Computed values

compound  symmetry  system  lab value  theory  remark  result
SnGeSe<sub>2</sub>  Pmc2<sub>1</sub>, no. 26  +2% [100] uniaxial strain, lateral dimensions fixed  -  HSE06@PBE  -  theoretical E<sub>g</sub> 1.1 eV
Si<sub>5</sub>GeN<sub>8</sub>  Pm, no. 6  +3% (001) biaxial strain  -  PBE0@PBE  -  theoretical smallest valence-to-conduction band gap at the same k-point 5.957 eV
Cu<sub>5</sub>Ge<sub>2</sub>  R-3m, no. 166  -  -  GGA-PBE  -  density of states N(E) averaged over approximately E<sub>F</sub> ± 0.2 eV 0.324 states/eV per atom
WTeSe  -  2D sheet  -  PET-OMAD-S (machine-learned potential)  without LO-TO splitting  highest Γ-point phonon frequency 282 cm-1
TiHf2Si6  C222  -  -  LDA  -  min. optical phonon freq. at Γ (imag. as negative) 108.6 cm-1
YCo5  P6/mmm  -  ordered moment 1.77 μB (for Co, polarized neutron diffraction)  GGA-PBEsol  -  density of states N(E) averaged over approximately E<sub>F</sub> ± 0.2 eV 1.581 states/eV per atom; spin polarization near the Fermi level -75.99 %; maximum spin magnetic moment on a single atom 1.456 μB
TiMoN2O2  C2/m  -  -  GGA-PBEsol  -  volume 12 Å³ per atom
MgZnSe<sub>2</sub>  R-3m, no. 166  -2% [0001] uniaxial strain  -  GGA-PBEsol  doubtful: the gap is so narrow that the bands may be inverted  directional harmonic mean hole mass ⟨1/m<sub>h</sub>*⟩⁻¹ 0.541 mₑ
MoGeSi  Cmcm, no. 63  -1% (010) biaxial strain  -  GGA-PBE  -  longest center-to-vertex distance in the Mo coordination polyhedron 2.766 angstrom; lattice strain perpendicular to the (010) planes 0.451 %
thallium chloride  Fm-3m, no. 225  -  TlCl (Pm-3m): volume 29.68 Å³/atom (diffraction)  GGA-PBE  -  volume 35 Å³ per atom
Sn<sub>3</sub>Si<sub>3</sub>N<sub>8</sub>  Pm, no. 6  -  -  r²SCAN  -  lattice parameter a 8.207 angstrom; b lattice parameter 3.142 angstrom; c lattice constant 8.230 angstrom; calculated density 4.941 g/cm^3; nearest-neighbor distance averaged over all atoms 1.813 angstrom; interaxial angle β in the conventional cell 119.0 deg
Sn2S3Se  Cm  -  -  LDA  doubtful  electron band mass 0.34 mₑ
Sr<sub>2</sub>ZrHfO<sub>6</sub>  P4mm, no. 99  -  -  vdW-DF-C09  -  theoretical E<sub>g</sub> 3.4 eV
indium phosphide  P-6m2, no. 187  -  InP (F-43m): formation enthalpy -88.7 kJ/mol (298 K)  r²SCAN  doubtful: it includes the strain energy of another functional's geometry  formation enthalpy 0.1 eV atom⁻¹
LuYO<sub>3</sub>  P3m1, no. 156  keeping the LaYO<sub>3</sub> lattice  -  GGA-PBEsol  -  electron band mass 0.36 mₑ
cubic lanthanum aluminate  -  -1.5% [110] uniaxial strain  unstrained LaAlO3 (Pm-3m): volume 11.11 Å³/atom (diffraction)  GGA-PBE  -  volume 11 Å³ per atom